Calculated properties

Within HSE12, Ga$_2$PbS$_2$Se$_2$ in No. 66 is found to have a calculated E$_g$ of 3.19 eV.

Within r2SCAN, Ta$_2$YLaO$_8$ in No. 3 ((001) biaxial strain, ε = -1.2%) is found to have a calculated E$_g$ of 4.51 eV.

Hg$_2$STe in No. 115 ((001) biaxial strain, ε = +1%) was studied in HSE06, where its calculated E$_g$ equals 0.00 eV.

Within LAK, CaV$_2$O$_6$ (calcium metavanadate) in No. 12 ([001] axis strained uniaxially by +1%) is found to have a calculated E$_g$ of 3.33 eV.

Na2SrO2 in P-3m1 was studied in PBEsol+D3, where its calculated E$_g$ equals 2.85 eV.

Within HSE06, PbCdS$_2$ in No. 160 is found to have a calculated E$_g$ of 1.69 eV.

In the lab, AlAs (F-43m) shows a band gap of 2.16 eV. Within GLLB-SC, zinc blende aluminum arsenide in No. 216 is found to have a calculated E$_g$ of 2.51 eV.

KAlS2 in I-4m2 was studied in r2SCAN, where its calculated E$_g$ equals 3.06 eV.